First-principles data

Cr₂Ir (Fd3̄m), ε_biax = +1% in the (001) plane, all other strains zero by hybrid DFT (HSE06) -> theoretical bandgap 0.00 eV
Ba4Hg2AsP3 (P1), Cm order with 31% unlike pairs by DFT-PBEsol (remark: doubtful: it relaxed to a cell whose proportions differ from the given one's by over 8%) -> V/N 29.8 Å³/atom
Pd₆SbTe₂ (I4mm), (001) biaxial strain, ε = +0.5% by MS-PBEl -> electronic density of states near the Fermi level (within about 0.2 eV) 0.491 states/eV per atom
BaW₇O₉ (P4/mmm) by DFT (r2SCAN) -> electronic density of states near the Fermi level (within about 0.4 eV) 0.538 states/eV per atom
NbBi6O12 (R-3) by DFT (LDA) -> electronic density of states near the Fermi level (within about 0.4 eV) 0.436 states/eV per atom
YNiCu (Pmma), +1% biaxial strain in the (100) plane by DFT (r2SCAN) -> V/N 17.8 Å³/atom
ZnCdGe₂As₄ (P1) by hybrid DFT (HSE06) -> theoretical direct band gap 0.693 eV
Al₂PSb (P1) by hybrid DFT (HSE06) -> V/N 24.5 Å³/atom
AlB2-type WB2 (P6/mmm) by hybrid DFT (HSE06) -> bulk modulus B 347 GPa; vs experimental value: WB2 (P63/mmc): bulk modulus 349 GPa (powder, ultrasonic)
Sc₂CuAl₃ (P3m1), at the lattice parameters of Sc₂CuGa₃ by DFT-PBEsol -> theoretical bandgap 0.00 eV
BaMg₆Ag₄ (P6̄m2) by MACE-MPA-0 (machine-learned potential) -> ΔE_f -0.21 eV atom⁻¹
Pt₅Al₆ (Immm) by AM05 -> theoretical bandgap 0.00 eV
zirconium tritelluride (P4/mmm) by MACE-MPA-0 (machine-learned potential) -> Hill-averaged shear modulus G_H 11.23 GPa, aggregate Young's modulus Y (VRH) 31.88 GPa, elastic stiffness c11 85.08 GPa, elastic stiffness c12 79.36 GPa, elastic stiffness c13 36.46 GPa, elastic stiffness c33 117.2 GPa
Sr₄Ca₂SnGeSe₈ (C2/m) by DFT-PBEsol -> V/N 27.4 Å³/atom
SrCaY₄O₈ (F4̄3m), (001) biaxial strain, ε = -0.8% by DFT (r2SCAN) (remark: doubtful) -> hole effective mass m_h* harmonically averaged over directions 1.589 m_0
La₂Rh₄FeBi₃ (P4̄m2) by r2SCAN+SOC (remark: not the ground state) -> net magnetic moment μ 0.28 μB/atom